Calculated properties

LAK predicts that ZnMgO2 in P3m1, No. 156 (at 7.5 gigapascals) has a calculated smallest valence-to-conduction band gap at the same k-point of 2.294 eV. As measured, ZnMgO2 (alloy, P63mc) has a band gap of 4.5 eV (film).
WC gives ZrSi5N8 in I-4, No. 82 (uniaxially strained by +1.6% along [100], zero transverse strain) a calculated smallest valence-to-conduction band gap at the same k-point of 3.010 eV.
HSE06@PBE gives Na2SeO3 in P321, No. 150 a calculated smallest valence-to-conduction band gap at the same k-point of 5.705 eV.
HSE06@PBE predicts that CuAu-ordered GaInP2 in P-4m2, No. 115 (ε_[110] = -0.75%, uniaxial) has a calculated smallest valence-to-conduction band gap at the same k-point of 1.737 eV. In experiments on unstrained GaInP2 (alloy, F-43m), the band gap is 1.9 eV (295 K).
DFT-LDA gives SnHfO4 in Cmmm a calculated smallest valence-to-conduction band gap at the same k-point of 2.421 eV.
GW (G₀W₀@PBE) gives cubic perovskite SnPbO3 in Pm-3m, No. 221 a calculated smallest valence-to-conduction band gap at the same k-point of 3.854 eV. In the lab, SnPbO3 (Fd-3m) shows a band gap of 2.8 eV (powder, UV-vis diffuse reflectance).
r2SCAN meta-GGA gives monoclinic NaOH in P21/m a calculated smallest valence-to-conduction band gap at the same k-point of 3.692 eV.
GW (G₀W₀@PBE) gives Hf2GeO6 in P-3m1, No. 164 a calculated smallest valence-to-conduction band gap at the same k-point of 3.539 eV.